We ran r2SCAN on In₁₂NiO₂₈V₃ (Imm2, #44) and found that its cell volume per atom is 12 Å³ per atom. When CuSeTe (P2₁3, #198) is calculated with r²SCAN+rVV10, the cell volume per atom is 21 Å³ per atom. We ran r2SCAN on N₄Zr₃ (C2/m, #12) (treated as non-magnetic) and found that its cell volume per atom is 14 Å³ per atom. In experiments on N4Zr3 (I-43d), the volume is 10.94 Å³/atom (diffraction). We ran r2SCAN on hexagonal Ho₂O₃ and found that its cell volume per atom is 13 Å³ per atom. Measurements on Ho2O3 (Ia-3) find a volume of 14.80 Å³/atom (diffraction).